Simulation summary

SevenNet-l3i5 (machine-learned potential) gives the (001) surface of strontium calcium germanide SrCaGe [Pnma] (film 4.6 angstroms in thickness) an E_surf of 0.31 J/m^2.
DFT (PBEsol) gives intermetallic AuCuSn2(010) [Imm2] (film 10.5 angstroms in thickness) a WF of 4.52 eV.
DFT (PBE) predicts that the neutral C_i defect in eta-Hf3N2 (35-atom cell, N-rich growth conditions) has an E_f of -1.32 eV.
hybrid DFT (HSE06) predicts that TiGe2O6 [C2] has a computed Eg of 6.00 eV.
DFT (PBEsol) gives the (010) surface of WGeSi [Cmcm] (12.1 Å film) (remark: doubtful: it includes the strain energy of another functional's geometry) an E_surf of 2.17 J/m^2.
RPBE predicts that intermetallic Co2ZnSn(110) [P4/mmm] (film 4.3 angstroms in thickness) has a net spin moment of 0.65 Bohr magnetons per atom.
PBE+D4 gives the (11-20) surface of In2GaAs2Sb [P3m1] (6.5 Å film) an electron affinity of 4.50 eV.
PW91 predicts that WC-type niobium mononitride(11-20) (film 7.3 angstroms in thickness) has a near-Fermi-level density of states (DOS, window half-width ≈ 0.2 eV) of 0.541 states/eV per atom.
PET-OMAD-S (machine-learned potential) gives rock-salt titanium mononitride(001) [Fm-3m] (film 14.7 angstroms in thickness) an E_surf of 1.36 J/m^2.
DFT (PBE) predicts that the (100) surface of rhodium ditelluride (RhTe2) [Pnnm] (film 5.4 angstroms in thickness) has a computed Eg of 0.00 eV. In the lab, bulk RhTe2 (Pa-3) shows a band gap of 0 eV (a metal, no gap).
DFT (PBE) gives the potassium zinc mercury antimonide K3ZnHg2Sb3 [R32] a D_calc of 4.913 g/cc, a mean nearest-neighbour distance of 3.072 Å, a unit-cell edge length a of 8.272 Å, a cell parameter along the c axis of 16.24 Å, a mean separation ⟨d⟩ between mercury and its 3 closest neighbors of 2.820 Å and a mean separation ⟨d⟩ between zinc and its 3 closest neighbors of 2.636 Å.
DFT (PBEsol) gives the neutral V_Sc defect in scandium aluminum nitride ScAl2N3 [P3m1] (24-atom host supercell) an average outward relaxation of the first-neighbor shell around the defect of 0.158 Å and a largest displacement of a host atom of 0.226 Å.
DFT (PBEsol) predicts that the tantalum niobium nitride TaNbN2 [P-6m2] (remark: without LO-TO splitting) has an ω_max(Γ) of 665 cm⁻¹.
LAK gives the I_Se defect (site 2 of 3) in a sheet of W2Mo2S5Se3 (doped with 11.1% iodine) (remark: doubtful) an electron affinity of 3.66 eV.
DFT (r2SCAN) gives Ni2SbAs(11-20) [P-6m2] (film 5.6 angstroms in thickness) (remark: doubtful: it includes the strain energy of another functional's geometry) an E_surf of 1.09 J/m^2.
DFT (r2SCAN) gives a 2D sheet of PbSiCS [R3m] (number of layers: 1) (remark: doubtful: it includes the strain energy of another functional's geometry) a formation energy from the elements of 0.36 eV/atom.
DFT (LDA) predicts that InGaO3 [R3c] has a hole effective mass mh* harmonically averaged over directions of 1.573 m0.
DFT (PBE) gives C40 niobium disilicide(0001) (film 8.8 angstroms in thickness) (remark: doubtful: it includes the strain energy of another functional's geometry) an E_surf of 2.28 J/m^2.
DFT (r2SCAN) gives the aluminum indium gallium antimonide Al2InGa3Sb6 [P31m] a computed Eg of 0.29 eV.
DFT (PBEsol) predicts that the Sb_P defect in zinc-blende gallium(III) phosphide [F-43m] (1 in every 16 substituted) has a unit-cell edge length a of 5.477 Å, a mean dopant-site bond length (CN = 4) of 2.561 Å and an atomic volume change ΔΩ/Ω0 of 2.239 %.
DFT (PBE) predicts that Hf2SiGeO8 [P-1] has a V/N of 10.8 A^3/atom.
PET-OMat-S (machine-learned potential) gives HfTiGe2Si2 [C2] (remark: without LO-TO splitting) an ω_max(Γ) of 345 cm⁻¹.
r2SCAN+D3(BJ) gives YCI [C2/m] a near-Fermi-level density of states (DOS, window half-width ≈ 0.4 eV) of 0.246 states/eV per atom.
DFT (LDA) gives the (110) surface of tin platinum sulfide SnPtS4 [Imma] (film 7.6 angstroms in thickness) an electron affinity of 5.52 eV.
revTPSS gives the (11-20) surface of Al2AsSb [R3m] (6.2 Å film) an electron affinity of 5.07 eV.
DFT (r2SCAN) gives GaAlAsSb [R3m] (remark: doubtful: it includes the strain energy of another functional's geometry) a formation energy from the elements of -0.37 eV/atom.
DFT (PBE) predicts that the (110) surface of tantalum monoboride (TaB) [Fm-3m] (film 11.4 angstroms in thickness) has an E_surf of 4.11 J/m^2.
r2SCAN+D3(BJ) gives In6Te2Se3S [Cm] a formation energy from the elements of -0.59 eV/atom.
DFT (PBEsol) predicts that the (11-20) surface of InGaPSb [P3m1] (4.2 Å film) has an electron affinity of 3.75 eV.
DFT (PBEsol) predicts that Ca2NI(11-20) [R-3m] (film 5.6 angstroms in thickness) has an electron affinity of 2.55 eV.
DFT (PBEsol) gives a neutral Y vacancy in AlB2-type YB2 [P6/mmm] (24-atom cell, Y-rich) an E_f of 5.09 eV.
DFT (r2SCAN) gives tantalum(IV) sulfide (TaS2) [R-3m] a computed Eg of 0.00 eV.